DFT results

Crystal  Symmetry  Case  Theory  Remark  Result  experiment
AgSbTe2(11-20) surface  #166  6.5 Å thick layer  PBE  -  density of states within about 0.2 eV of the Fermi level 0.450 states/eV per atom  -
ZnFe2O4  I41/amd  Ni substituting for Fe, 1 in 8  PBEsol+U  doubtful: the moment doesn't fit the electron count, so bands are partly filled on this k-mesh  net spin moment of the cell 3.729 μB; largest spin moment on one atom 4.199 μB  -
LaPdCu4  R3m  Au substituting for Pd, 1 in 4  PBEsol  -  lattice constant a 4.991 Å; lattice constant c 13.10 Å; mean distance from the doped site to its 12 nearest neighbours 2.814 Å; change in volume per atom 0.905 %  -
WC-type NbN(11-20) surface  -  5.9 Å thick layer  PBE  -  surface energy 2.8 J/m²  -
Al4GaAs5  #82  -  r2SCAN  -  hole mass (harmonic mean over directions) 0.239 m_e  -
Al2Ga3P4As  #44  -  PBE  -  bulk modulus 76 GPa  -
SnNaN(11-20) surface  #186  6.6 Å thick layer  r2SCAN+D3(BJ)  -  ionization potential 3.5 eV  -
CuO  -  (101) slab, ca. 8 Å thick, outermost oxygen exchanged for selenium  r2SCAN  -  density of states within about 0.2 eV of the Fermi level 0.327 states/eV per atom; spin polarisation near the Fermi level -0.82 %; largest spin moment on one atom 0.520 μB  -
Cd3ZnTe2Se2  Cmm2  neutral Cd vacancy (site 1 of 2), 32-atom cell  RPBE+D3  doubtful: the moment doesn't fit the electron count, so bands are partly filled on this k-mesh  net spin moment of the cell 0.600 μB; largest spin moment on one atom 0.070 μB  -
GaInSb2  #8  substitutional Cd impurity at the Ga site (Cd_Ga) (site 1 of 3), 11.1% Cd-doped  LDA  -  lattice constant a 14.67 Å; lattice constant b 4.422 Å; lattice constant c 12.61 Å; mean distance from the doped site to its 4 nearest neighbours 2.740 Å; change in volume per atom 0.479 %  -
HfTi2CN2  #107  neutral Ti-on-Hf antisite defect (Ti_Hf), periodic cell with 30 atoms  PBEsol  -  density of states within about 0.4 eV of the Fermi level 0.318 states/eV per atom  -
alpha-GeSe  -  neutral Ge-on-Se antisite defect (Ge_Se), 32-atom supercell, Se-rich conditions  SevenNet-0 (machine-learned potential)  doubtful: it includes the strain energy of another functional's geometry  defect formation energy 1.9 eV  -
WSnS3Se  #156  substitutional P impurity at the Se site (P_Se), 1 of 4 replaced  PBE+D3(BJ)  -  substitution energy 1.1 eV  -
LaSO  #64  -  HSE06@PBE  -  computed band gap 2.6 eV  band gap 2.56 eV (powder, diffuse reflectance)
TiHfSi4(0 1 0) surface  #38  5.4 Å thick layer  PBE  -  surface energy 2.0 J/m²  -
WSe2  #194  -3% biaxial strain in the (0001) plane  rVV10  -  computed widest gap near the Fermi level 0.827 eV; computed gap between filled and empty levels 0.827 eV  unstrained WSe2 (2H, P63/mmc): band gap 1.2 eV (bulk, indirect)
Au8Pd4In3Bi  I4/mmm  -  PBEsol  -  energy of formation -0.2 eV per atom  -
Nb2AsP(0 1 0) surface  #44  6.8 Å thick layer  r2SCAN  -  computed band gap 0.0 eV  -
SnCs2BrClI4  #107  neutral Cl self-interstitial (Cl_i), 36-atom supercell, referenced to the pure elements  MACE-MPA-0 (machine-learned potential)  -  defect formation energy 0.1 eV  -
L10 FeNi(1 1 0) surface  #123  3.5 Å thick layer  PBEsol  -  mean distance to the nearest neighbour 2.393 Å; distance between the film's outermost nuclei 1.694 Å; shortest distance between two atoms 2.370 Å  -
WZ InP  -  substitutional Si impurity at the In site (Si_In), 1 of 18 replaced  LDA  -  computed widest gap near the Fermi level 0.572 eV; computed gap between filled and empty levels 0.000 eV  InP (P63mc): band gap 1.42 eV (nanostructure, 300 K, photoluminescence)
NbTaLiNaO6  #8  -  SevenNet-0+D3(BJ) (machine-learned potential)  -  volume 15 Å³ per atom  -
GeS(11-20) surface  #160  15.0 Å thick layer  RPBE  -  electron affinity 3.9 eV  GeS (Pnma): electron affinity 4.11 eV (photoemission ionisation energy minus band gap)
ZnHgSeTe  #156  -  Stillinger-Weber (force field)  -  volume 28 Å³ per atom  -